DFT results

When mercuric molybdate (C2/c) (-1.2% biaxial strain parallel to (100)) is calculated with MACE-MPA-0 (machine-learned potential), the mean atomic volume is 15 Å³/atom. When unstrained HgMoO4 (C2/c) is measured, the volume is 13.58 Å³/atom (diffraction). We ran HISS on CaLaPS (R3m) and found that its mean atomic volume is 26 Å³/atom. When the Nb-V-Rh compound Nb₂VRh (P4/mmm) (+3% biaxial strain parallel to (001)) is calculated with DFT (r2SCAN), the mean atomic volume is 16 Å³/atom. When the Pd-Au-In compound PdAu₂In (P4/mmm) is calculated with r²SCAN+rVV10, the mean atomic volume is 17 Å³/atom. We ran DFT-PBEsol on ordered GaSb₀.₇₅As₀.₂₅ (P3m1) and found that its mean atomic volume is 27 Å³/atom. We ran r²SCAN+SOC on the Pt-In-Cu compound Pt₃In₂Cu (P3̄m1) and found that its mean atomic volume is 17 Å³/atom. When Lu₄Se₃O₄ (Amm2) is calculated with r²SCAN+D3(BJ)-ATM, the mean atomic volume is 17 Å³/atom. We ran DFT (r2SCAN) on cassiterite (stannic oxide) and found that its mean atomic volume is 12 Å³/atom. Experiment gives it a volume of 11.91 Å³/atom (diffraction). When Zr₃Cu₃SiGe₂ (P6̄2m) is calculated with DFT-PBEsol, the mean atomic volume is 16 Å³/atom. When the Ta-V-Rh compound Ta₃VRh₄ (I4/mmm) is calculated with MS1, the mean atomic volume is 15 Å³/atom. We ran DFT (r2SCAN) on the gallium aluminum nitride GaAl₂N₃ (P6₃mc) and found that its mean atomic volume is 11 Å³/atom. When sodium bismuth disulfide (I4₁/amd) is calculated with PET-OMat-S (machine-learned potential), the mean atomic volume is 25 Å³/atom. When CaZnGa (P63/mmc) (at 0.5 GPa) is calculated with PBEsol+D3(BJ), the mean atomic volume is 19 Å³/atom. When the La-Pd-Cu compound La₂PdCu (Amm2) is calculated with MACE-MPA-0 (machine-learned potential), the mean atomic volume is 26 Å³/atom. We ran BEEF-vdW on the magnesium cadmium sulfide MgCd₂S₃ (P3̄m1) and found that its mean atomic volume is 20 Å³/atom. We ran hybrid DFT (HSE06) on the cesium tin phosphide CsSnP (R3m) and found that its mean atomic volume is 34 Å³/atom. When CsIBr₆ (R3̄m) is calculated with SevenNet-l3i5 (machine-learned potential), the mean atomic volume is 44 Å³/atom. We ran DFT (r2SCAN) on zinc orthosilicate (Cmc2₁) and found that its mean atomic volume is 9 Å³/atom. As measured, Zn2SiO4 (R-3) has a volume of 12.46 Å³/atom (diffraction). We ran DFT (LDA) on PdBr4 (I41md) and found that its mean atomic volume is 24 Å³/atom. We ran r²SCAN+rVV10 on the La-Ni-Cu compound La₂NiCu (Amm2) and found that its mean atomic volume is 24 Å³/atom. We ran PBEsol+D3(BJ) on AlSiCN (P3m1) (+1.5% biaxial strain parallel to (112̄0)) and found that its mean atomic volume is 11 Å³/atom. We ran DFT (r2SCAN) on BaZnS2O8 (R-3) and found that its mean atomic volume is 13 Å³/atom. We ran DFT-PBEsol on tetragonal γ-lithium metaaluminate and found that its mean atomic volume is 10 Å³/atom. When it is measured, the volume is 10.43 Å³/atom (345 K, diffraction). When the Hf-Fe-Ir-In compound HfFeIrIn (F4̄3m) is calculated with PET-OMat-S (machine-learned potential), the mean atomic volume is 16 Å³/atom. When Cd₂HgS₂Te (P3m1) is calculated with Stillinger-Weber (force field), the mean atomic volume is 28 Å³/atom. We ran SevenNet-0 (machine-learned potential) on Li₂NbSbO₆ (R3̄) and found that its mean atomic volume is 11 Å³/atom. We ran SevenNet-0 (machine-learned potential) on Sc2Se2S (Immm) and found that its mean atomic volume is 24 Å³/atom. We ran hybrid DFT (HSE06) on the Li-Ag-Cu compound Li₅AgCu₄ (Cmmm) and found that its mean atomic volume is 14 Å³/atom. We ran DFT (r2SCAN) on the indium gallium telluride InGa₂Te₂ (Cm) and found that its mean atomic volume is 27 Å³/atom. We ran hybrid DFT (HSE06) on Ti5Nb (P6/mmm) and found that its mean atomic volume is 17 Å³/atom. We ran DFT (r2SCAN) on the iron palladium carbide Fe₃PdC (Pm3̄m) and found that its mean atomic volume is 12 Å³/atom. When cuprous phosphide (Pm3̄m) is calculated with rev-vdW-DF2, the mean atomic volume is 21 Å³/atom. In experiments on Cu3P (P63cm), the volume is 12.48 Å³/atom (diffraction).